Simulation summary

Calculations on lithium sodium molybdenum oxide (LiNaMoO₄) [I4̄, tetragonal] with r²SCAN+D3(BJ) (remark: without LO-TO splitting) yield a top zone-centre optical mode of 915 cm⁻¹.
With PET-OMAD-S (machine-learned potential), we obtain for tin lead silicide (Sn₃PbSi₂) [Imm2, orthorhombic] (at the lattice parameters of Sn₃GeSi₂) (remark: without LO-TO splitting) a top zone-centre optical mode of 361 cm⁻¹.
Calculations on the Pd-In-Ga compound Pd₂InGa [P4/mmm, tetragonal] with SevenNet-l3i5 (machine-learned potential) (remark: without LO-TO splitting) yield a top zone-centre optical mode of 182 cm⁻¹.
With vdW-DF3-opt2, we obtain for strontium gold antimonide (Sr₂AuSb) [Amm2, orthorhombic] (remark: without LO-TO splitting) a top zone-centre optical mode of 141 cm⁻¹.
Calculations on Fr2BaCl4 [I4/mmm] with BLYP+SOC (remark: without LO-TO splitting) yield a top zone-centre optical mode of 193 cm⁻¹.
With GGA-PBEsol, we obtain for Rb₂CaCl₂I₂ [I4/mmm, tetragonal] (+2% equibiaxial strain in (001), other strain components zero) (remark: without LO-TO splitting) a top zone-centre optical mode of 239 cm⁻¹.
With r²SCAN, we obtain for indium cadmium gallium fluoride (InCdGaF₆) [P312, trigonal] (remark: without LO-TO splitting) a top zone-centre optical mode of 504 cm⁻¹.
Calculations on Nb3Mo2Pd [P4/mmm] with GGA-PBEsol (remark: without LO-TO splitting) yield a top zone-centre optical mode of 248 cm⁻¹.
With GGA-PBEsol, we obtain for InGa₃P₃As [Amm2, orthorhombic] ([001] axis strained by +1%, remaining dimensions unchanged) (remark: without LO-TO splitting) a top zone-centre optical mode of 351 cm⁻¹.
Calculations on Cu₂ZnSiS₃Te [Cm, monoclinic] with r²SCAN (remark: without LO-TO splitting) yield a top zone-centre optical mode of 479 cm⁻¹.
With rVV10, we obtain for I2Br [C2] (+1% uniaxial strain along [010]) (remark: without LO-TO splitting) a top zone-centre optical mode of 158 cm⁻¹.
Calculations on AgCNS [Pnnm, orthorhombic] with HSE06 (remark: without LO-TO splitting) yield a top zone-centre optical mode of 2254 cm⁻¹. Experimentally, AgCNS (C2/c) has a highest zone-centre phonon of 2150 cm⁻¹ (powder, Raman).